Simulation summary

KIn(CO3)2 (R-3) / r2SCAN / cell volume per atom 13.2 Å3/atom
La2Pd4InP3 (P-4m2) / r2SCAN / cell volume per atom 19.0 Å3/atom
Ti2V3Ru intermetallic (P6_3/mmc) / r2SCAN / cell volume per atom 14.8 Å3/atom
cesium silver palladium fluoride (Cs2AgPdF6) (Fm-3m) / r2SCAN / cell volume per atom 17.2 Å3/atom
K2MgB4N4H20 (I4_1/a) / r2SCAN / cell volume per atom 9.8 Å3/atom; vs measured: volume = 10.09 Å³/atom (298 K, diffraction)
cesium lead oxide (Cs6Pb2O5) (P-1) / r2SCAN+rVV10 / cell volume per atom 27.9 Å3/atom
rubidium neptunium fluoride (Rb3NpF7) (Cm) / r2SCAN+U / cell volume per atom 21.4 Å3/atom
Sc8PtZn2 intermetallic (C2/m) / r2SCAN / cell volume per atom 21.2 Å3/atom
lanthanum ruthenium rhodium germanide (La2Ru3RhGe4) (P-4m2) / r2SCAN / cell volume per atom 18.8 Å3/atom
lanthanum iridium platinum arsenide (La2IrPt3As4) (P-4m2) / r2SCAN / cell volume per atom 19.6 Å3/atom
BaMg4In8 intermetallic (I4/mmm) / r2SCAN / cell volume per atom 25.7 Å3/atom
metascolecite (CaAl2Si3O10·2H2O) / r2SCAN / cell volume per atom 12.6 Å3/atom
ScZr2Au intermetallic (Immm) / r2SCAN / cell volume per atom 21.0 Å3/atom
Ni6IrCu2 intermetallic (C2/m) / r2SCAN / cell volume per atom 11.4 Å3/atom
nickel rhodium silicide (Ni3RhSi4) (Pm) / r2SCAN / cell volume per atom 12.4 Å3/atom
lanthanum copper aluminum germanide (La2Cu4AlGe3) (P-4m2) / r2SCAN / cell volume per atom 18.1 Å3/atom
thallium ruthenium osmium oxide (TlRuOsO6) (Ima2) / r2SCAN / cell volume per atom 14.3 Å3/atom
potassium sodium lithium telluride (K2NaLiTe2) (Ibam) / r2SCAN+rVV10 / cell volume per atom 31.9 Å3/atom
cesium nickel thorium selenide (CsNiThSe3) (P-1) / r2SCAN+rVV10 / cell volume per atom 31.2 Å3/atom
Y4ZrCo5 intermetallic (P4/mmm) / r2SCAN / cell volume per atom 18.8 Å3/atom
praseodymium arsenide (PrAs) (P4/mmm) / r2SCAN+rVV10 / cell volume per atom 24.7 Å3/atom; vs measured: PrAs (Fm-3m): volume = 26.96 Å³/atom (diffraction)
C14H12N2O3S (P-1) / r2SCAN+rVV10 / cell volume per atom 9.4 Å3/atom
TaRh5 intermetallic (Cmmm) / r2SCAN / cell volume per atom 14.2 Å3/atom
silver cadmium rhodium fluoride (AgCdRhF6) (P4_2nm) / r2SCAN / cell volume per atom 14.6 Å3/atom